Computed values

## Zn4O3Se [I-42m]
PBEsol, with HSE06's band energies results
electron weighted mobility μ_w (mobility × DOS mass^(3/2)): 51 cm²/(V s)
μ_n (∥ c): 670 cm²/(V s)

## TiNb2C3 [C2/m]
r²SCAN with the coupling to phonons results
electronic specific heat coefficient γ calculated with r2SCAN: 7.55 mJ/(mol K²)

## sodium metathioborate [R-3c]
r²SCAN+rVV10 results
ρ_calc: 2.04 g/cc
ΔE vs. competing phases: 5 meV per atom
E_coh: 4.30 eV per atom

## CuZnGaSe3 [Cm]
r²SCAN results
ΔE_f: -0.65 eV per atom

## Pd2Te [Pnma]
r²SCAN results
G-modulus: 17 GPa
tensile modulus: 49 GPa

## PbCuAsS3 [Pmn21]
r²SCAN+rVV10 results
mean atomic volume: 22.4 Å3/atom
measured: volume 22.44 Å³/atom (diffraction)

## Hf2ZnSb3 [P-4m2]
r²SCAN results
compression modulus: 97 GPa

## SrGe4O9 [P321]
DD-r²SCANH with spin-orbit coupling results
calculated energy band gap: 6.97 eV

## (3 3 1) TiV2O4 surface [Fd-3m]
r²SCAN+U results
surface energy σ: 1.77 J m-2

## Sr2Au6Zn3 [R-3c]
r²SCAN results
mean atomic volume: 20.5 Å3/atom

## Ba2LaRh [P4/nmm]
r²SCAN+rVV10, with independent particles results
k_film(248 nm): 1.57
refractive index n of the film at 248 nm: 1.08

## Rb2Bi2O5 [P4/mmm]
r²SCAN+rVV10 results
mean atomic volume: 18.0 Å3/atom